Computed values

Task: estimate the DFT-PBEsol result for double perovskite lanthanum cobalt manganese oxide (010) (P2_1/c) (8.1 Å thick).
Answer: surface energy 1.23 J/m²

Q: What does DFT-r2SCAN give for SnCuPdCo (11-20) (P3m1) (5.8 Å thick)?
A: The surface energy is 0.15 J/m².

Task: estimate the DFT-PBEsol result for Cr2La3N6 (101) (I4/mmm) (7.5 Å thick).
Answer: N(E) within ~0.2 eV of EF 0.388 states/eV per atom and near-EF spin polarization 16.46 %

Task: estimate the DFT-PBEsol result for CuPdLa2 (010) (Amm2) (5.9 Å thick).
Answer: N(E) within ~0.2 eV of EF 1.071 states/eV per atom

Task: estimate the HISS result for a (11-20) film of AlAg5 (parent-cubic {110} orientation, thickness of about 9 Å, with replacement of the outermost silver by palladium).
Answer: calculated E_gap 0.00 eV

Task: estimate the DFT-r2SCAN result for HgKSe (001) (C2/m) (7.2 Å thick).
Answer: surface energy 0.17 J/m²

Q: What does DFT-PBEsol give for Zr substituting for Sc in Sc2TiB6 (P-31m) (1 in 12)?
A: The N(E) within ~0.4 eV of EF is 0.256 states/eV per atom.

Q: What does DFT-r2SCAN give for a neutral vacancy on the Al sublattice (V_Al) (3-fold site) in Al2In3N3As2 (Cm) (30 atoms per supercell)?
A: The mean radial shift ⟨Δr⟩ of the defect's first neighbours (negative if inward) is 0.525 Å and the maximum host-atom displacement is 0.659 Å.

Task: estimate the DFT (LDA) result for N-site S (S_N) (next to 6 Ti) in Ti2HfN3 (P4/nmm) (1 in every 24 substituted).
Answer: N(E) within ~0.4 eV of EF 0.391 states/eV per atom

Task: estimate the DFT-r2SCAN result for PdRh5Y6 (010) (Cmmm) (14.4 Å thick).
Answer: N(E) within ~0.2 eV of EF 0.530 states/eV per atom

Task: estimate the DFT-HSE06 result for the (10-10) surface of rhombohedral Ni3Se2 (R32) (8.6 Å film).
Answer: N(E) within ~0.2 eV of EF 0.283 states/eV per atom

Task: estimate the DFT-HSE06 result for PtIr3Mo2W2 (Pmm2).
Answer: N(E) within ~0.4 eV of EF 0.445 states/eV per atom

Q: What does DFT-PBEsol give for Ti6CBi2 (I4/mmm)?
A: The C11 is 199.7 GPa, the C12 is 63.62 GPa, the C13 is 135.1 GPa, the C33 is 126.7 GPa and the C44 is 73.14 GPa.

Q: What does PET-OMAD-S (machine-learned potential) give for Sc4ZrRu5 (P4/mmm)?
A: The bulk modulus is 147 GPa.

Task: estimate the B1WC result for chalcopyrite zinc silicon diarsenide.
Answer: calculated maximum gap around the Fermi energy 1.832 eV and calculated energy gap between occupied and unoccupied states 1.832 eV
As measured, ZnSiAs2 (I-42d) has a band gap of 1.7 eV.

Task: estimate the MACE-MPA-0 (machine-learned potential) result for Co3Fe5V8Ta8 (P422).
Answer: bulk modulus 173 GPa

Task: estimate the DFT-HSE06 result for a sheet of zinc molybdenum oxide (ZnMoO4).
Answer: calculated maximum gap around the Fermi energy 4.504 eV and calculated energy gap between occupied and unoccupied states 4.504 eV

Q: What does DFT-HSE06 give for IrRu (Pmma)?
A: The N(E) within ~0.2 eV of EF is 0.720 states/eV per atom and the mean Fermi velocity ⟨vF⟩ is 6.150 10⁵ m/s.

Task: estimate the DFT-r2SCAN result for Cu-site Pd (Pd_Cu) in stannite copper cadmium tin sulphide (I-42m) (1 in every 8 substituted) (remark: doubtful).
Answer: net spin magnetisation per cell 0.407 μB and maximum local spin moment 0.183 μB

Task: estimate the DFT-PBEsol result for SnPd2Y (P6_3/mmc).
Answer: volume 19.6 Å3/atom
Measurements on SnPd2Y (Fm-3m) find a volume of 18.81 Å³/atom (diffraction).

Q: What does PBEsol+D3(BJ) give for the (010) facet of zinc telluride (ZnTe) (Pmmn) (19.8 Å thick) (remark: doubtful: it includes the strain energy of another functional's geometry)?
A: The surface energy is 0.38 J/m².
As measured, ZnTe (F-43m) has a surface energy of 0.56 J/m² ((110) face, fracture energy, fracture experiments).

Task: estimate the DFT-PBEsol result for ordered Y3RhAl0.5In2.5Ge2 (Amm2).
Answer: heat of formation -0.81 eV atom⁻¹

Task: estimate the PET-MAD-S 1.6 (machine-learned potential) result for Os6TiTa2Mg3 (Cmmm).
Answer: volume 15.3 Å3/atom

Q: What does PET-OMat-S (machine-learned potential) give for Al-site In (In_Al) in AlNb2Zr (P4/mmm) (1 in every 8 substituted)?
A: The ΔE_sub is 0.54 eV.

Task: estimate the MACE-MPA-0 (machine-learned potential) result for ZrTi2V (P4/mmm).
Answer: volume 17.5 Å3/atom

Q: What does DFT-PBEsol give for ZrHfN2O (100) (I4mm) (8.0 Å thick)?
A: The E_vac − E_CBM is 2.50 eV.

Task: estimate the DFT-r2SCAN result for ordered Sn0.125Ge0.125Si0.75 (P-42m).
Answer: length of lattice vector a 5.608 Å, lattice parameter c 5.614 Å, ρ 3.385 g cm⁻³, mean NN distance 2.408 Å and mean interatomic distance between silicon and its 4 nearest neighbouring atoms 2.415 Å

Q: What does r²SCAN+SOC give for the (101) surface of Sc6C2Bi3 (I4/mmm) (4.3 Å film)?
A: The vacuum work function is 2.96 eV.

Task: estimate the DFT-r2SCAN result for a neutral Sr vacancy in SrCuMnSe3 (P21/m) (24-atom cell, from the pure elements).
Answer: E_form 4.78 eV

Task: estimate the DFT-HSE06 result for IrLaSbO (100) (P4/nmm) (12.6 Å thick).
Answer: N(E) within ~0.2 eV of EF 0.157 states/eV per atom

Task: estimate the DFT-r2SCAN result for a neutral vacancy on the Ta sublattice (V_Ta) in Ru6NbTa2Ti3 (I4/mmm) (24 atoms per supercell).
Answer: N(E) within ~0.4 eV of EF 0.416 states/eV per atom

Q: What does DFT-PBEsol give for a neutral vacancy on the Si sublattice (V_Si) (6-fold site) in Ni2Si3 (P6_3/mmc) (40-atom host supercell, Si-rich regime)?
A: The E_form is 2.71 eV.